1. Y3Zr (space group Pm-3m): r²SCAN lowest zone-center optical phonon frequency (negative if imaginary) 101.1 cm-1, dimensionless electron–phonon coupling λ_el-ph 0.584, mean free path l_e of conduction electrons at room temperature 2.405 nm
2. Ti2Te (space group P6_3/mmc): optB86b-vdW density of states within about 0.2 eV of the Fermi energy 0.709 states/eV per atom
3. Si5C (space group Imm2): PET-OMAD-S (machine-learned potential) mean atomic volume 16.2 A^3/atom
4. Cd5HgSe6 (space group P3m1): r²SCAN density 5.902 g/cc, average nearest-neighbor distance 2.658 angstrom, unit-cell edge length a 4.346 angstrom, c 21.26 angstrom, average distance from the Se site to its 4 nearest neighbors 2.660 angstrom
5. Pb3MgSe2Te2 (space group R3m), +2% biaxial strain in the (10-10) plane: r²SCAN ε_⊥ (normal to the (10-10) plane) -1.599 %
6. CuInCl4 (space group I-4): GGA-PBEsol formation energy from the elements -0.89 eV atom⁻¹
7. Zn5Se3STe (space group Cm), -1% biaxial strain in the (001) plane: r²SCAN lowest zone-center optical phonon frequency (negative if imaginary) 48.76 cm-1, mean clamped-ion dielectric constant 6.548, mean long-wavelength refractive index 2.559
8. LaNiN (space group P4_2/mmc): optB88-vdW (remark: doubtful: it includes the strain energy of another functional's geometry) formation energy from the elements -1.02 eV atom⁻¹
9. Ba2CaS3 (space group P-3m1): HSE calculated minimum direct band gap 3.446 eV
10. L12 TiCo3 (space group Pm-3m): LDA (VWN) calculated band-gap energy 0.00 eV
11. Ag2ZnGeTe4 (space group I-4): PET-OMat-S (machine-learned potential) B_0 40 GPa
12. CaP4 (space group P2_1/c): WC calculated band-gap energy 0.29 eV
13. TiNb2Mn3 (space group P4/mmm): GGA-PBEsol formation energy from the elements -0.22 eV atom⁻¹
14. Nb2Pt (space group I4/mcm), +0.8% biaxial strain in the (001) plane: GGA-PBEsol mean atomic volume 17.5 A^3/atom
15. FeAu (space group P4/nmm): OFR2 density of states within about 0.2 eV of the Fermi energy 0.598 states/eV per atom, ⟨v_F⟩ 4.853 10⁵ m/s, degree of spin polarisation around E_F -46.99 %, largest single-site spin moment (m_max) 2.683 μB; vs measured: FeAu (P4/mmm): ordered moment = 2.5 μB (film, for Fe)
16. SrLi2SiTe4 (space group I-42m), +1.6% biaxial strain in the (001) plane: r²SCAN (remark: without LO-TO splitting) highest phonon wavenumber at q = 0 (without LO–TO splitting) 351 cm-1
17. Ag5Al (space group P-62m): GGA-PBEsol mean atomic volume 16.3 A^3/atom
18. WNb (space group P4_2/mmc): r²SCAN+SOC mean atomic volume 17.1 A^3/atom
19. 1T-platinum disulfide (space group P-3m1), +3% biaxial strain in the (10-10) plane: rVV10 mean atomic volume 20.0 A^3/atom; vs measured: unstrained PtS2 (P-3m1): volume = 18.26 Å³/atom (diffraction)
20. RhAl3 (space group C2/c): PBEsol+DMFT calculated band-gap energy 0.00 eV
21. AlB2PAs2 (space group Imm2): optB86b-vdW calculated minimum direct band gap 1.267 eV
22. Li2BaMg2Si2 (space group R-3m): LDA formation energy from the elements -0.36 eV atom⁻¹
23. Hg2Zn3S4Se (space group Imm2), on the lattice of Cd2Zn3S4Se: HSE calculated minimum direct band gap 1.535 eV
24. PtRh4Au4 (space group I4/mmm): BEEF-vdW (remark: doubtful) density of states within about 0.4 eV of the Fermi energy 1.295 states/eV per atom
25. MgTiAuLi (space group F-43m): TM electron effective mass m* 0.85 m₀
26. LuZrTi4Co6 (space group I4/mmm): PET-OMat-S (machine-learned potential) (remark: without LO-TO splitting) highest phonon wavenumber at q = 0 (without LO–TO splitting) 289 cm-1
27. GaPbIO6 (space group P312): BLYP (remark: without LO-TO splitting) highest phonon wavenumber at q = 0 (without LO–TO splitting) 617 cm-1
28. HfSnSe (space group P4/nmm): GGA-PBEsol formation energy from the elements -0.76 eV atom⁻¹
29. Mg5HgSe4Te2 (space group P3m1): r²SCAN harmonic mean of the directional hole effective masses 0.451 m₀
30. gallium trichloride (GaCl3) (space group R-3), at 3 GPa: r²SCAN calculated band-gap energy 4.32 eV
31. W2NbSb (space group P42/mmc): HSE03+SOC density of states within about 0.2 eV of the Fermi energy 0.464 states/eV per atom
32. C54 titanium disilicide (space group Fddd), +2.4% uniaxial strain along [100], other dimensions held: rSCAN density of states within about 0.2 eV of the Fermi energy 0.346 states/eV per atom